r2SCANh predicts that YCu₂ in Imma, #74 has a ΔH_f of -0.23 eV/atom.
PBEsol gives K3SmGa3B12S12I in P6322 a ΔH_f of -0.82 eV/atom.
vdW-DF2 predicts that copper iron diselenide in P4̄2m, #111 has a ΔH_f of -0.30 eV/atom.
PBEsol gives beta-NiGa a ΔH_f of -0.41 eV/atom. In experiments on NiGa (Pm-3m), the formation enthalpy is -91 kJ/mol (B2).
r2SCAN+D4 gives Gd₅Si₃ in P6₃/mcm, #193 a ΔH_f of -0.74 eV/atom.
LAK gives calcium zinc oxysulfide in P6₃mc, #186 a ΔH_f of -2.13 eV/atom.
r2SCAN0 predicts that α-anhydrous cadmium sulfate in Pmn2₁, #31 has a ΔH_f of -1.58 eV/atom. In experiments on CdSO4 (Pmn21), the formation enthalpy is -926.17 kJ/mol, or -1.5999 eV/atom (298 K).
revPBE gives alpha-Bi₂O₂(SeO₃) a ΔH_f of -0.99 eV/atom. Measurements on it find a formation enthalpy of -902.5 kJ/mol (298.15 K, determinations scatter widely, none recommended, solution calorimetry).
PBEsol predicts that Rb₂AgVS₄ in Fddd, #70 has a ΔH_f of -0.97 eV/atom.
r2SCAN+D4 gives L21 Rh₂CuSn a ΔH_f of -0.38 eV/atom.
LDA predicts that orthorhombic barium dibromide has a ΔH_f of -2.28 eV/atom. Experiment gives it a formation enthalpy of -750 kJ/mol.
PBE+D3 predicts that Ag₇AsS₆ in P2₁3, #198 has a ΔH_f of -0.07 eV/atom. Experimentally, Ag7AsS6 (P213) has a formation enthalpy of -201 kJ/mol (by electromotive force measurements).
revPBE gives Mn2Mo3O8 in P63mc a ΔH_f of -1.67 eV/atom.
PBEsol gives Li₂In₂SiS₆ in Cc, #9 a ΔH_f of -0.88 eV/atom.
vdW-DF3-opt2 predicts that L21 Ni₂VSn has a ΔH_f of -0.13 eV/atom.
r2SCAN-L gives cubic boron antimonide a ΔH_f of 0.32 eV/atom.
MACE-MPA-0 (a learned potential that was trained on PBE), at its own relaxed structure and not DFT's predicts that indium monobromide in Cmcm, #63 has a ΔH_f of -0.68 eV/atom. Experimentally, InBr (Cmcm) has a formation enthalpy of -175.3 kJ/mol (298.15 K).
MS2 predicts that V6O13 in C2/m has a ΔH_f of -2.47 eV/atom. Experimentally, it has a formation enthalpy of -4456 kJ/mol (298 K).
AM05 gives gamma-trisilicon tetranitride a ΔH_f of -1.06 eV/atom. Measurements on it find a formation enthalpy of -776 kJ/mol (powder, oxide melt drop solution calorimetry).
HSE06 predicts that rhombohedral potassium iodate in R3m, #160 has a ΔH_f of -0.85 eV/atom. In experiments on KIO3 (P1), the formation enthalpy is -508.4 kJ/mol (298 K).
r2SCAN+rVV10 gives diaspore (aluminium oxide hydroxide) in Pnma, #62 a ΔH_f of -2.55 eV/atom. In the lab, AlO(OH) (Pnma) shows a formation enthalpy of -1000 kJ/mol, or -2.591 eV/atom (α, orthorhombic, 298.15 K).
r2SCAN+D3 predicts that hexagonal vanadium disilicide has a ΔH_f of -0.53 eV/atom. In experiments on VSi2 (P6422), the formation enthalpy is -122.2 kJ/mol (hexagonal, 298 K).
LAK predicts that TlAsSe₂ in P2₁/c, #14 (remark: it relaxed far from the starting structure) has a ΔH_f of -0.32 eV/atom.
rVV10 predicts that BaLa₂In₂Se₇ in Pbam, #55 has a ΔH_f of -1.45 eV/atom.
PBE0 gives Y-211 (Y-211) a ΔH_f of -2.85 eV/atom. Measurements on BaY2CuO5 (Pnma) find a formation enthalpy of -2656 kJ/mol (orthorhombic Pnma, 298 K, dissolution calorimetry).
HSEsol predicts that CsCl-type caesium iodide has a ΔH_f of -1.69 eV/atom. As measured, it has a formation enthalpy of -83.91 kcal/mol (298 K).
revPBE gives cubic perovskite TlMnCl3 in Pm-3m a ΔH_f of -1.07 eV/atom.
B3LYP predicts that tetragonal barium dioxide has a ΔH_f of -2.04 eV/atom. Experimentally, it has a formation enthalpy of -634.2 kJ/mol (298 K, Kubaschewski thermochemical tables).
r2SCAN-L gives neodymium tetraboride in P4/mbm, #127 a ΔH_f of -0.60 eV/atom. Measurements on it find a formation enthalpy of -266 kJ/mol, or -0.552 eV per atom (give or take 0.016, at 298 K).
PBE+D3 predicts that CsYCdSe₃ in Cmcm, #63 has a ΔH_f of -1.38 eV/atom.
vdW-DF3-opt2 predicts that α-potassium acid fluoride has a ΔH_f of -2.38 eV/atom. When it is measured, the formation enthalpy is -219.98 kcal/mol (298 K).
vdW-DF3-opt2 gives dolomite calcium magnesium dicarbonate a ΔH_f of -2.32 eV/atom. When it is measured, the formation enthalpy is -2324 kJ/mol (powder, 298.15 K, HCl solution calorimetry).